LaTa3O9 in P21/m; HSE06; theoretical smallest direct band-gap energy Eg,dir 4.80 eV; theoretical fundamental gap including spin–orbit effects 4.66 eV [lab value: LaTa3O9 (perovskite): band gap = 3.87 eV]
La3Tl in Pm-3m; r2SCAN (remark: the magnetic order is undecided); maximum atomic magnetic moment μ_max 0.23 μB; saturation magnetization 0.09 T; absolute spin polarisation at the Fermi level 17 %; energy by which FM order is favored over the best competing order 3 meV per magnetic atom
BiCo2SbS2 in P21; r2SCAN+rVV10; crystal density 8.39 g/cc; energy relative to competing phases 72 meV/atom; cohesive energy 3.85 eV/atom
FePd in P4/mmm, (102) surface; r2SCAN (remark: perhaps lowered by a distortion); E_surf 1.87 J/m2
(010) KEuCo4P4 surface in Cmmm; RPBE; adsorption energy of atomic nitrogen at the GGA-RPBE level -0.50 eV
Mg17Cd5Be2Te23 in Amm2; r2SCAN+rVV10; theoretical energy band gap 2.15 eV
AgCd2AlS4 in Pmn21; NEVPT2; Co²⁺ ⁴A_2 → ⁴T_1(F) transition energy 0.75 eV; Co²⁺ ⁴A_2 → ⁴T_1(P) transition energy 2.31 eV
B3 CaTe; r2SCAN; cell volume per atom 44.4 Å^3/atom [lab value: CaTe (Fm-3m): volume = 31.93 Å³/atom (diffraction)]
Co15Ge2Si3 in P4/mmm; r2SCAN; rigidity modulus 96 GPa; E 248 GPa
stannite-type Cu2ZnSnSe4; HSE06; magnetic moment 0.00 Bohr magnetons per atom
Ac3Pb4 in Cmcm, (010) surface; r2SCAN+rVV10; E_surf 0.76 J/m2
Rh4CuIn5 in P4/m; r2SCAN+rVV10; bulk modulus 159 GPa